Computed values

[PBE] PtPdSi2 in Pmc21, As substituting for Si (next to 4 Pd, 2 Pt and 2 Si), under +2.4% of biaxial strain in the (010) plane (on the ordered crystal's own axes), 6.25% As: average DOS within approximately ±0.4 eV of the Fermi level = 0.298 states/eV per atom
[PBE] TiGe2O6 in No. 5: formation enthalpy = -2.09 eV/atom
[LDA] Ti3HfN4Cl4 in No. 35 (remark: doubtful: it includes the strain energy of another functional's geometry): formation enthalpy = -2.13 eV/atom
[MACE-MPA-0 (machine-learned potential)] body-centered cubic molybdenum, (110) face, film 6.7 angstroms in thickness: surface energy γ = 2.83 J/m^2; vs experiment: Mo (Im-3m): mean surface energy = 3 J/m²
[PBEsol] wurtzite gallium(III) nitride in No. 186, Cd_Ga defect, sublattice concentration 1/18 (remark: doubtful: the moment doesn't fit the electron count, so bands are partly filled on this k-mesh): net spin magnetic moment per cell = 0.761 μB, max. atomic spin moment m_s = 0.097 μB
[SevenNet-l3i5 (machine-learned potential)] ZrHfAl4C5 in No. 160: C44 = 117.4 GPa, polycrystalline Poisson's ratio ν (Hill average) = 0.213
[r²SCAN] hafnium orthosilicate in No. 109: theoretical energy gap = 3.96 eV; vs experiment: HfSiO4 (amorphous): band gap = 6.0 eV
[PBEsol] SrNiO2 in Cmcm, (001) surface, 7.4 Å film: conduction band minimum below the vacuum level = 3.21 eV
[PBE] InGa2Sb3 in P3m1, neutral Sb vacancy (next to 1 Ga and 3 In), 24-atom cell, from the pure elements: formation enthalpy = 1.87 eV
[PBE] ZnAu2SiO4 in No. 164, neutral V_O defect (3-fold site), 32-atom supercell, referenced to the pure elements: formation enthalpy = 6.13 eV
[PBE] PtPdSbI in No. 156, (11-20) face, film 4.2 angstroms in thickness: mean NN distance = 2.670 Å, height difference between the highest and lowest nuclei in the film = 3.201 Å, shortest interatomic contact = 2.608 Å
[SevenNet-l3i5 (machine-learned potential)] BiGaNi2 in No. 26: volume = 16.7 A^3/atom
[revPBE] CoYC2 in No. 38, (010) face, film 9.0 angstroms in thickness (remark: doubtful): average DOS within approximately ±0.2 eV of the Fermi level = 0.377 states/eV per atom
[rev-vdW-DF2] SnGeSSe in No. 11: lattice parameter a = 4.299 Å, length of lattice vector b = 3.983 Å, lattice constant c = 11.31 Å, crystal density = 5.185 g/cm3, mean NN distance = 2.558 Å, β (conventional cell) = 91.03 deg
[PBEsol] AuNi in No. 12: volume = 13.7 A^3/atom
[r²SCAN] disodium trisulfide in No. 36: volume = 21.1 A^3/atom